Crystal & Symmetry & Functional & Remark & Energy of formation [eV/atom] & lab value \\
\hline
monoclinic magnesium niobate (MgNb2O6) & P2/c, monoclinic & revPBE & doubtful: it includes the strain energy of another functional's geometry & -2.5 & MgNb2O6 (Pbcn): formation enthalpy = -2576 kJ/mol (powder, DSC heat of reaction of MgO with Nb2O5) \\